O3-CoNaO2, at p = 10 GPa / PBEsol (remark: doubtful) / lattice thermal conductivity along the c axis at 300 K: 21.12 W/(m K) [measured: CoNaO2 (R-3m) at ambient pressure: thermal conductivity 37 W/(m K) (in the basal plane, 300 K)]
B2PN [P-4m2, tetragonal] / PBEsol (remark: doubtful) / lattice thermal conductivity along the c axis at 300 K: 114.2 W/(m K)
3R-AlCuO2, at p = 16 GPa / PBEsol (remark: doubtful) / lattice thermal conductivity along the c axis at 300 K: 97.40 W/(m K) [measured: AlCuO2 (delafossite, R-3m) at ambient pressure: thermal conductivity 3.5 W/(m K) (298 K, bulk material)]
O3-ScNaO2, biaxial ε_∥ = +2%, (0001) plane / PBEsol (remark: doubtful) / lattice thermal conductivity along the c axis at 300 K: 4.546 W/(m K)
wurtzite ZnTe, biaxial ε_∥ = -3.6%, (0001) plane / PBEsol (remark: doubtful) / lattice thermal conductivity along the c axis at 300 K: 16.05 W/(m K) [measured: unstrained ZnTe (cubic, F-43m): thermal conductivity 0.18 W/(cm K) (300 K)]
HfSiC2 [P3m1, trigonal], under uniaxial strain of +1% in the [1-100] direction / PBEsol (remark: doubtful) / lattice thermal conductivity along the c axis at 300 K: 28.61 W/(m K)
AlGa2As3 [I-4m2, tetragonal], under uniaxial strain of +0.75% in the [100] direction / PBEsol (remark: doubtful) / lattice thermal conductivity along the c axis at 300 K: 21.62 W/(m K)
layered NbLiO2, at p = 4 GPa / PBEsol (remark: doubtful) / lattice thermal conductivity along the c axis at 300 K: 7.195 W/(m K) / mean lattice thermal conductivity at 300 K with a single isotope of each element: 29.89 W/(m K)
CaAl2Si2-type Cd2BaAs2 / PBEsol (remark: doubtful) / lattice thermal conductivity along the c axis at 300 K: 2.392 W/(m K) [measured: thermal conductivity 2.83 W/(m K) (polycrystal, 295 K, laser flash)]